DFT results

| formula | space group | system | method | remark | result | observed |
|---|---|---|---|---|---|---|
| B3AlP3As | Pmm2 | - | hybrid DFT (HSE06) | - | calculated E_gap 0.74 eV | - |
| InScZnO4 | R3m | +1% biaxial strain parallel to (0001) | revTPSS | - | average electron effective mass 0.25 m0 | - |
| In2Ga2ZnCuO8 | Pm | +2% uniaxial strain along [010], other dimensions held | DFT (r2SCAN) | - | largest local magnetic moment (spin contribution) 0.678 μB; elastic strain energy 3.080 meV/atom; longitudinal stress in uniaxial tension (+) or compression (−) 4.558 GPa | - |
| InGaAl2N4 | P3m1 | - | hybrid DFT (HSE06) | - | calculated minimum direct band gap 2.349 eV | - |
| Cs3RbSe2 | Fmmm | - | DFT-LDA | - | calculated E_gap 1.48 eV | - |
| MoPt3Si2 | P4/mmm | - | HSE12 | - | calculated E_gap 0.00 eV | - |
| In2O3 | Cmc2_1 | +1.5% biaxial strain parallel to (001) | HSEsol | - | calculated minimum direct band gap 2.552 eV | unstrained In2O3 (Ia-3): optical gap = 3.7 eV |
| WO3 | P4/nmm | +6.75% [100]/[001] shear strain | DFT (r2SCAN) | doubtful | m_h* (harmonic average over directions) 1.616 m0 | - |
| CaV2O6 | P-31m | - | CHGNet 0.3.0 (machine-learned potential) | - | bulk modulus K 79 GPa | CaV2O6 (C2/m): bulk modulus = 49.1 GPa (powder, high-pressure synchrotron X-ray diffraction) |
| Ba3Sr5Ti8O24 | P4/mmm | -1.5% biaxial strain in the (110) plane | rigid-ion Morse (force field) | - | cell volume per atom 12.1 Å3/atom | - |
| Mg2Pb2S3Se | Cmm2 | - | MACE-MPA-0 (machine-learned potential) | - | cell volume per atom 30.2 Å3/atom | - |
| Nb2MoS2Se4 | P3m1 | uniaxial strain ∥ [11-20]: +2.4%, transverse dimensions constant | rev-vdW-DF2 | - | average nearest-neighbor distance ⟨d_NN⟩ 2.543 angstrom; d_min(S–first shell) 2.452 angstrom; maximum first-shell S–neighbour separation r_max 2.475 angstrom | - |
| Mg3SnSe2Te2 | R3m | -2.4% biaxial strain in the (11-20) plane | DFT (PBEsol) | doubtful: the gap is so narrow that the bands may be crossed or inverted | calculated E_gap 0.02 eV | - |
| B2Al3N4P | I-4m2 | - | PET-OMAD-S (machine-learned potential) | - | enthalpy of formation -0.98 eV/atom | - |
| K4Au2PBi | Amm2 | +1% uniaxial strain along [100] | DFT (r2SCAN) | - | elastic strain energy 0.105 meV/atom; longitudinal stress in uniaxial tension (+) or compression (−) 0.120 GPa | - |
| CuCoCl3I | P1 | - | optB88-vdW | - | calculated E_gap 0.00 eV | - |
| Ta2Ir | I4/mmm | - | PET-OMat-S (machine-learned potential) | without LO-TO splitting | top zone-centre optical mode 148 cm^-1 | - |
| Li2Si3O7 | Pbcm | ε_[100] = +1.6%, uniaxial | DD-r²SCANH | - | calculated E_gap 9.80 eV | - |
| KIBr | Cm | - | DFT (PBEsol) | - | mass density 3.335 g cm⁻³; average nearest-neighbor distance ⟨d_NN⟩ 3.028 angstrom; lattice parameter a 19.22 angstrom; b-axis lattice constant 6.315 angstrom; unit-cell edge length c 9.078 angstrom; conventional unit cell angle β 117.3 deg | - |
| IrCr2SbO8 | Cmmm | ε_[001] = +1.5%, uniaxial | DFT (r2SCAN) | doubtful | maximum first-shell Cr–neighbour separation r_max 1.993 angstrom; average transverse strain -0.453 % | - |
| YAuCu4 | F-43m | - | DFT (PBEsol) | without LO-TO splitting | top zone-centre optical mode 292 cm^-1 | - |
| CaRuPb2O6 | R3 | ordered R3 structure with 43% unlike-atom pairs | DFT (r2SCAN) | - | net magnetization 0.20 μB/atom | - |
| MnCo2Mg3 | P4/mmm | - | DFT (r2SCAN) | - | cell volume per atom 16.0 Å3/atom | - |
| Mo6MnFeAl4C4 | Cm | ε_[010] = +0.8%, uniaxial | HISS | - | net magnetization 0.28 μB/atom | - |
| Co4NiAl3 | P4mm | +2.25% [001]/[100] shear strain | DFT (r2SCAN) | - | average DOS within approximately ±0.2 eV of the Fermi level 0.468 states/eV per atom; spin polarisation of the electronic states near the Fermi level -26.30 %; largest local magnetic moment (spin contribution) 2.038 μB | - |
| CsScH2P2O8 | P2_1/c | ε_[100] = +4.5%, uniaxial | MACE-MPA-0 (machine-learned potential) | - | cell volume per atom 13.9 Å3/atom | unstrained CsScH2P2O8 (P21/c): volume = 12.88 Å³/atom (295 K, diffraction) |
| YCo2Si2 | I4/mmm | - | PET-MAD-S 1.6 (machine-learned potential) | - | cell volume per atom 14.4 Å3/atom | - |
| AgF2 | Immm | +1.5% biaxial strain parallel to (010) | r²SCAN+D3(BJ) | doubtful | elastic strain energy 2.372 meV/atom | - |
| Cr4Cu2CN | Pmm2 | - | DFT (PBEsol) | - | lattice parameter a 2.711 angstrom; b-axis lattice constant 3.867 angstrom; unit-cell edge length c 7.740 angstrom; mass density 7.389 g cm⁻³; average nearest-neighbor distance ⟨d_NN⟩ 2.030 angstrom; d_min(C–first shell) 1.872 angstrom | - |
| Sc4CoPd2Zn | R-3m | - | DFT (PBEsol) | - | bulk modulus K 113 GPa | - |
| Cd7PbS7Se | R3m | - | DFT (r2SCAN) | - | enthalpy of formation -0.74 eV/atom | - |
| CdSiP2 chalcopyrite | - | ε_[110] = -2.4%, uniaxial | WC | - | average electron effective mass 0.33 m0 | - |